First-principles data

K$_{3}$GdF$_{6}$ (#14) | LDA | magnetic moment: 0.70 μB per atom
TmAu$_{3}$ (#59) | revTPSS | volume: 18.6 Å³ per atom; vs measured: volume 18.83 Å³/atom (diffraction)
alpha-calcium silicon nitride | LDA | lattice constant a: 5.053 Å | lattice constant b: 10.054 Å | lattice constant c: 14.683 Å; vs measured: a = 5.123, b = 10.207, c = 14.823 Å (150 K, diffraction, on the paper's own axes)
CsCeCdSe$_{3}$ (#63), structure from r2SCAN with the rVV10 vdW correction | CAM-B3LYP | calculated least direct gap: 5.71 eV; vs measured: band gap 2.4 eV (orthorhombic)
Ba$_{2}$GaSe$_{4}$ (#14) | PBE0 | volume: 31.1 Å³ per atom
1T-zirconium(IV) selenide (#164) | HSEsol | calculated band gap: 0.87 eV; vs measured: band gap 1.2 eV
NbFeSb (niobium iron antimonide) (#216) | BLYP | longitudinal speed of sound: 5.38 km/s | transverse speed of sound: 2.89 km/s | Debye temperature: 361 K; vs measured: Debye temperature 375 K (polycrystal, calorimetric, C/T vs T² fit below 11 K)
Be3Mn4Si3O12S (P-43n) | PBE+D3 (remark: D3 may have made this false) | elastic constant C33: 159 GPa | elastic constant C44: 50.6 GPa | elastic constant C66: 50.6 GPa
sellaite (magnesium difluoride) | MS2 (remark: without LO-TO splitting) | highest zone-center phonon: 516 cm⁻¹; vs measured: highest zone-centre phonon 515 cm⁻¹ (polarized Raman scattering at room temperature)
C15 yttrium dialuminide | revPBE | formation energy: -0.53 eV per atom; vs measured: formation enthalpy -160.4 kJ/mol (Calvet calorimetry)
IrSn$_{2}$ (#225) | HSE06 | lattice constant a: 6.326 Å; vs measured: a = 6.34 Å (cF12)
CsCl-type thallium monobromide (#221) | PBE | lattice constant a: 4.053 Å; vs measured: a = 3.97 Å (cubic)
γ-dinickel orthosilicate | r2SCAN+U | formation energy: -2.05 eV per atom; vs measured: formation enthalpy -1390 kJ/mol (powder, 298.15 K)
NaCeP$_{2}$Se$_{6}$ (#14), structure from r2SCAN with the rVV10 vdW correction | PBE0 | calculated band gap: 3.60 eV
monoclinic lithium metaborate, based on the r2SCAN crystal structure | RPA | formation energy: -2.59 eV per atom; vs measured: formation enthalpy -1032.2 kJ/mol (298.15 K)
Ce$_{3}$Pd$_{3}$Bi$_{4}$ (#220) | LDA | lattice constant a: 9.813 Å; vs measured: a = 10.058 Å (cubic Y3Sb4Au3 type, XRD)
Ca$_{4}$LaO(BO$_{3}$)$_{3}$ (lanthanum calcium oxoborate) (#8) | B3LYP | elastic constant C33: 156 GPa | elastic constant C44: 34.6 GPa | elastic constant C66: 43.3 GPa
rhombohedral nickel sulphide | PBE+D3 (remark: D3 may have made this false) | volume: 13.4 Å³ per atom; vs measured: volume 13.96 Å³/atom (diffraction)
tetragonal lithium yttrium tetrafluoride | LDA | highest phonon at Γ with LO-TO splitting: 605 cm⁻¹
Tl6SI4 (P4/mnc) | r2SCAN+D3 | volume: 37.1 Å³ per atom; vs measured: volume 36.69 Å³/atom (293 K, diffraction)
BaMn$_{2}$As$_{2}$ (barium manganese arsenide) (#139) | r²SCAN | formation energy: -0.99 eV per atom
Th$_{3}$Si$_{2}$ (#127) | LAK | formation energy: -0.67 eV per atom; vs measured: formation enthalpy -284.9 kJ/mol (tetragonal, 298 K)
scheelite-type calcium molybdenum oxide | revPBE | bulk modulus: 63 GPa; vs measured: bulk modulus 83 GPa
Ba$_{3}$Sr$_{2}$Ti$_{5}$O$_{15}$ (#12) | r2SCAN+D3 | formation energy: -3.47 eV per atom
chalcopyrite silver gallium disulfide | RPBE | electronic permittivity: 6.94; vs measured: electronic permittivity 5.7 (optical reflectivity)
alpha-ThC2 (C2/c) | r2SCAN+rVV10 | cohesive energy: 7.66 eV per atom; vs measured: cohesive energy 7.35 eV per atom (monoclinic, atomization energy from thermochemical data at 298 K)
AuIn$_{2}$ (#225) | rVV10 | longitudinal speed of sound: 2.76 km/s | transverse speed of sound: 1.28 km/s | Debye temperature: 145 K; vs measured: Debye temperature 187 K (CaF2 type, calorimetric, from 1.4-4.2 K heat capacity, low-temperature calorimetry)
Sc$_{5}$Pb$_{3}$ (#193) | r2SCAN+D3 | lattice constant a: 8.462 Å | lattice constant c: 6.136 Å; vs measured: a = 8.467, c = 6.158 Å (diffraction)
Cs$_{2}$CuNbSe$_{4}$ (#70) | vdW-DF2 | volume: 36.8 Å³ per atom; vs measured: volume 33.39 Å³/atom (293 K, diffraction)
Na2W2O7 (Cmce) | r2SCAN+rVV10 | calculated band gap: 4.34 eV
kotoite-type trimagnesium diborate | r2SCAN+rVV10 | cohesive energy: 6.12 eV per atom
pyrochlore ytterbium dititanate | HSE06, corrected for spin-orbit coupling | calculated band gap: 4.04 eV